Calculated properties

formula & space group & system & lab value & method & remark & result \\
\hline
AlCuPdIr & F-43m, cubic & - & - & SCAN & - & calculated Eg 0.00 eV \\
Al5N2P2Sb & R3m, rhombohedral & uniaxial [11-20] strain of +0.75% & - & r2SCAN+SOC & - & calculated Eg 0.00 eV \\
Pd2Fe2Sc3Zr & I4mm, tetragonal & - & - & DFT-PBEsol & - & aggregate compressional wave velocity VP 5.377 km s⁻¹; transverse acoustic velocity vT in polycrystalline form 2.694 km s⁻¹; ΘD (elastic) 356.6 K \\
GaPt2Hf & P63/mmc, hexagonal & - & - & DFT (r2SCAN) & - & density of states N(E) averaged over approximately EF ± 0.2 eV 0.384 states/eV per atom \\
Cs2BaSrCl6 & P4/m & - & - & PET-OMat-S+D3(BJ) (machine-learned potential) & - & bulk modulus B0 20 GPa \\
Heusler GaNi2Ti & - & - & - & PET-OMAD-S (machine-learned potential) & - & aggregate compressional wave velocity VP 5.454 km s⁻¹; transverse acoustic velocity vT in polycrystalline form 2.515 km s⁻¹; ΘD (elastic) 365.7 K \\
YFeO3 & R-3c & - & YFeO3 (Pnma): volume 11.19 Å³/atom (diffraction) & DFT-PBEsol & doubtful & atomic volume 10.3 Å3/atom \\
SiSe2 & I-42d, tetragonal & with the lattice vectors of SiS2 & - & hybrid DFT (HSE06) & - & calculated minimum direct band gap 2.509 eV \\
ZnSiAs2 & R3m & +2% biaxial strain in the (11-20) plane & - & optB88-vdW & - & density of states N(E) averaged over approximately EF ± 0.2 eV 0.169 states/eV per atom; ⟨vF⟩ 4.090 10⁵ m/s; E_strain 5.657 meV per atom; direction-averaged in-plane stress σip (positive for tension) 1.939 GPa \\
Si & P43212, tetragonal & - & Si (Fd-3m): volume 20.02 Å³/atom (diffraction) & GFN1-xTB (tight binding) & - & atomic volume 20.2 Å3/atom \\
Li4GaBr5 & I4/m & - & - & hybrid DFT (HSE06) & - & calculated Eg 3.38 eV \\
IrRu5CrTi & Amm2, orthorhombic & pressure: 12 GPa & - & DFT (r2SCAN) & - & distance from Cr to its farthest first-shell neighbor 2.716 angstrom; ΔV/V0 -3.718 % \\
NiW2 & I4/mcm, tetragonal & - & - & EAM (force field) & - & lowest optical-branch frequency at the BZ center (negative for an imaginary mode) 136.1 cm^-1 \\
MgSiO3 & Pmma & - & MgSiO3 (enstatite, Pbca): band gap 8.8 eV (300 K, normal-incidence specular reflectance) & r2SCAN+D3(BJ) & - & calculated minimum direct band gap 5.541 eV \\
CdCaSi & P63/mmc, hexagonal & - & - & DFT (LDA) & - & bulk modulus B0 53 GPa \\
RbBiSTe & R3m & - & - & hybrid DFT (HSE06) & - & calculated Eg 2.02 eV \\